DFT results

ordered Ge1.5Si1.5N4 in C2, +1.6% uniaxial strain parallel to [001]
functional: MACE-MPA-0 (machine-learned potential)
E_strained − E_unstrained: 1.672 meV/atom
uniaxial stress (tension positive): 3.137 GPa

Sn4GeSTe4 in R3m
functional: DFT-r2SCAN
calculated smallest direct gap: 0.451 eV

CdP2 in Pa-3
functional: PET-MAD-S 1.6 (machine-learned potential)
atomic volume: 21.5 Å^3/atom
experiment: CdP2 (Pna21): volume = 23.07 Å³/atom (diffraction)

tetrafluorogermane in I4/mmm
functional: PBE+D3(BJ)
calculated band gap Eg: 3.70 eV

Ni3Co2Si10 in Immm
functional: DFT-PBEsol
longest Ni bond length in the first coordination shell: 2.359 angstrom

rock-salt caesium iodide, biaxially strained by +3% in the (111) plane
functional: DFT-PBEsol
remark: without LO-TO splitting
ω_max(Γ): 60 cm-1
experiment: unstrained CsI (Pm-3m): highest zone-centre phonon = 63.71 cm⁻¹ (measured phonon dispersion)

Cu3Ni2 in I4/mmm, +3% uniaxial strain parallel to [110]
functional: DFT-PBEsol
atomic volume: 11.0 Å^3/atom

Sn3SrBa2O9 in P4/mmm
functional: SevenNet-l3i5 (machine-learned potential)
atomic volume: 14.4 Å^3/atom

Pt2VS3Se3 in P3m1
functional: MACE-MPA-0 (machine-learned potential)
remark: doubtful: it includes the strain energy of another functional's geometry
E_form: -0.42 eV/atom

2H-indium monoarsenide
functional: DFT-r2SCAN
remark: doubtful: the gap is so narrow that the bands may be crossed or inverted
calculated band gap Eg: 0.13 eV
experiment: InAs (wurtzite, P63mc): band gap = 0.44 eV (nanostructure, 300 K, polarized photocurrent spectroscopy)

SnTiSr2O6 in I4/m, biaxially strained by +0.5% in the (001) plane
functional: DFT-PBEsol
conduction-band effective mass: 0.62 m_e

Ir4InCuO8 in F-43m
functional: DFT-PBE
lattice constant a: 8.900 angstrom
crystal density: 10.13 g/cm^3
average distance from each atom to its closest neighbor: 2.099 angstrom
smallest first-neighbour distance of iridium: 2.080 angstrom
longest Ir bond length in the first coordination shell: 2.093 angstrom

Al2Cu3Ag3 in Pm
functional: DFT (LDA)
atomic volume: 13.7 Å^3/atom

MoTiHf2O8 in P2/m
functional: DFT-PBE
calculated band gap Eg: 0.00 eV

RuTaC2 in P-6
functional: revPBE
E_form: 0.36 eV/atom

ordered PtSi0.25Ge0.75 in I4mm, using the Ni4SiGe3 cell parameters
functional: DFT-PBE
average distance from each atom to its closest neighbor: 2.376 angstrom
mean first-shell distance ⟨R⟩ for the Pt site: 2.570 angstrom